Crystal  Space group  System  Functional  Result  lab value
Cs2LiVI6  P-3m1  +3% uniaxial strain along [0001]  HSE06 hybrid DFT  largest spin moment on one atom 1.993 μB  -
CrVO4-type PVO4  Cmcm, orthorhombic  up-down-up-down spin configuration  optPBE-vdW  largest spin moment on one atom 1.819 μB; energy relative to the parallel start -31.82 meV per V atom  PVO4 (Cmcm): ordered moment 0.8 μB (for V, at 2 K, by neutron diffraction, on a powder)
EuHCl  P4/nmm  -1% uniaxial strain along [110]  r2SCAN meta-GGA  largest spin moment on one atom 6.801 μB; energy relative to the unstrained cell 0.447 meV/atom; uniaxial stress, positive in tension -0.776 GPa  -
monoclinic cesium titanium selenide CsTiSe2  C2/c, monoclinic  -3% biaxial strain parallel to (100), zero out-of-plane strain  DFT (PBEsol)  largest spin moment on one atom 0.812 μB; energy relative to the unstrained cell 10.42 meV/atom; mean in-plane stress, positive in tension -1.631 GPa  -